{"compound": "Mn2Zn3Al3", "space_group": "Pmmm", "method": "MS-B86bl", "total magnetic moment per atom [Bohr magnetons per atom]": 0.68}
{"compound": "SrOsFeSe6 (strontium osmium iron selenide)", "space_group": "P-31m", "method": "mBEEF", "remark": "not the ground state; doubtful: the cells may differ in a second way, such as a distortion that only some of them made, so their differences needn't come from the stated change", "total magnetic moment per atom [Bohr magnetons per atom]": 0.29}
{"compound": "AcMnTeO6", "space_group": "P312", "method": "PBEsol", "total magnetic moment per atom [Bohr magnetons per atom]": 0.22}
{"compound": "Mn-Co-Ni compound Mn3Co3Ni2", "space_group": "Immm", "system": "(100) in-plane biaxial strain of +2%", "method": "PBEsol", "total magnetic moment per atom [Bohr magnetons per atom]": 1.61}
{"compound": "Sc2NiAlO6 (scandium nickel aluminum oxide)", "space_group": "R3", "method": "optB88-vdW", "total magnetic moment per atom [Bohr magnetons per atom]": 0.10}
{"compound": "Pr2O2Te", "space_group": "P-3m1", "method": "HSEsol", "total magnetic moment per atom [Bohr magnetons per atom]": 0.80}
{"compound": "Ag-Pt-Ni compound Ag5Pt4Ni", "space_group": "Pmmm", "method": "HSE06", "total magnetic moment per atom [Bohr magnetons per atom]": 0.10}
{"compound": "CoTi2O4 (cobalt titanium oxide)", "space_group": "Fd-3m", "method": "BEEF-vdW", "remark": "doubtful", "total magnetic moment per atom [Bohr magnetons per atom]": 0.15}
{"compound": "Mn-Pd-Ni compound Mn2PdNi3", "space_group": "P2/m", "method": "PBEsol", "total magnetic moment per atom [Bohr magnetons per atom]": 1.54}
{"compound": "Gd2CuO4 (gadolinium copper oxide)", "space_group": "I4/mmm", "system": "under 4 GPa", "method": "PBEsol", "total magnetic moment per atom [Bohr magnetons per atom]": 2.00}
{"compound": "Gd-Pd-Sn compound GdPdSn", "space_group": "P-62m", "system": "same cell size and shape as GdPdAl", "method": "MVS", "total magnetic moment per atom [Bohr magnetons per atom]": 2.43}
{"compound": "MnCo3", "space_group": "R-3m", "experiment": "Co0.75Mn0.25 (alloy, Fm-3m): saturation moment per atom = 0.5 μB (magnetisation)", "method": "PBEsol", "remark": "doubtful", "total magnetic moment per atom [Bohr magnetons per atom]": 0.01}